Calculated properties

| Crystal | Symmetry | Method | Remark | Result | measured |
|---|---|---|---|---|---|
| gamma-TiAl | #123 | revPBE | - | unit-cell edge length a 2.841 Å; lattice constant c 4.096 Å | TiAl (tetragonal P4/mmm): a = 2.831, c = 4.067 Å (phase in multiphase Ta-doped Ti-Al alloy, XRD Rietveld refinement) |
| delta-AuSn | #194 | AM05 | - | unit-cell edge length a 4.331 Å; lattice constant c 5.549 Å | a = 4.323, c = 5.523 Å (NiAs (B8) type, powder, X-ray diffraction) |
| rock-salt MnO | Fm-3m | B3LYP | - | unit-cell edge length a 4.467 Å | a = 4.447 Å (rocksalt, 298 K) |
| cubic Laves phase HoRh₂ | - | HSEsol | - | unit-cell edge length a 7.372 Å | a = 7.426 Å (C15 Cu2Mg type) |
| tetragonal sodium indium telluride NaInTe₂ | #140 | SCAN | - | unit-cell edge length a 8.339 Å; lattice constant c 7.207 Å | a = 8.33, c = 7.27 Å (diffraction) |
| tetragonal gadolinium rhodium silicide GdRh₂Si₂ | #139 | AM05 | - | unit-cell edge length a 4.015 Å; lattice constant c 9.970 Å | a = 4.042, c = 9.986 Å (ThCr2Si2-type tetragonal, powder X-ray diffraction) |
| Cs₂AgSbCl₆ double perovskite | #225 | optB86b-vdW | - | unit-cell edge length a 10.647 Å | a = 10.713 Å (powder X-ray diffraction) |
| andradite (Ca₃Fe₂Si₃O₁₂) | - | r2SCAN | - | unit-cell edge length a 12.065 Å | a = 12.048 Å (298 K, X-ray powder diffraction) |
| monoclinic K₂FeGe₃Se₈ | #4 | BLYP | it relaxed far from the starting structure | unit-cell edge length a 7.774 Å; b 13.605 Å; lattice constant c 18.574 Å; β 97.87 ° | - |
| orthorhombic barium nickel fluoride BaNiF₄ | #36 | HSE06+D3 | - | unit-cell edge length a 4.137 Å; b 14.456 Å; lattice constant c 5.788 Å | a = 4.159, b = 14.492, c = 5.808 Å (296 K, diffraction, on the paper's own axes) |
| LiSrAlF6 | P-31c | PBE0 | - | unit-cell edge length a 5.094 Å; lattice constant c 10.288 Å | a = 5.084, c = 10.21 Å (LiCaAlF6 type) |
| monoclinic erbium chloride ErCl₃ | #12 | revPBE+D3 | - | unit-cell edge length a 6.748 Å; b 11.651 Å; lattice constant c 6.306 Å; β 110.91 ° | - |
| Cr3Si-type Mo₃Si | - | RPBE | - | unit-cell edge length a 4.928 Å | a = 4.89 Å |
| orthorhombic CaCl₂ | #58 | PBE0 | - | unit-cell edge length a 6.368 Å; b 6.471 Å; lattice constant c 4.186 Å | a = 6.261, b = 6.429, c = 4.167 Å (298 K, X-ray powder diffraction, on the paper's own axes) |
| C15 TaCo₂ | #227 | AM05 | - | unit-cell edge length a 6.634 Å | a = 6.72 Å (β, C15 Cu2Mg type, high-temperature phase) |
| L12 LaPd₃ | #221 | BLYP | - | unit-cell edge length a 4.331 Å | a = 4.226 Å (295 K) |
| cotunnite-type ThS₂ | - | r2SCAN | - | unit-cell edge length a 7.288 Å; b 4.311 Å; lattice constant c 8.653 Å | a = 7.263, b = 4.267, c = 8.617 Å (diffraction, on the paper's own axes) |
| hambergite (Be₂(BO₃)(OH)) | - | r²SCAN+rVV10 | - | unit-cell edge length a 4.420 Å; b 9.687 Å; lattice constant c 12.059 Å | a = 4.436, b = 9.654, c = 12.347 Å (diffraction, on the paper's own axes) |
| C14 ZrAl₂ | #194 | HSE06 | - | unit-cell edge length a 5.277 Å; lattice constant c 8.719 Å | a = 5.282, c = 8.748 Å (Zn2Mg type) |
| Na3WO4Cl | P4/nmm | r²SCAN+rVV10 | - | unit-cell edge length a 7.419 Å; lattice constant c 5.271 Å | a = 7.518, c = 5.36 Å (293 K, diffraction) |
| zabuyelite (Li₂CO₃) | #15 | optB88-vdW | - | unit-cell edge length a 8.379 Å; b 4.993 Å; lattice constant c 6.139 Å; β 114.64 ° | a = 8.361, b = 4.977, c = 6.196 Å (298 K, neutron powder diffraction, on the paper's own axes) |
| columbite CoNb₂O₆ | - | HSE06 | - | unit-cell edge length a 14.147 Å; b 5.737 Å; lattice constant c 5.032 Å | a = 14.134, b = 5.702, c = 5.038 Å (orthorhombic columbite, 2.5 K, Pbcn setting, diffraction, on the paper's own axes) |
| cubanite (CuFe₂S₃) | #62 | rev-vdW-DF2 | - | unit-cell edge length a 6.203 Å; b 10.850 Å; lattice constant c 6.276 Å | a = 6.234, b = 11.12, c = 6.468 Å (diffraction, on the paper's own axes) |
| zinc-blende InP | F-43m | HSEsol | - | unit-cell edge length a 5.852 Å | a = 5.869 Å (zincblende, table headed low temperature) |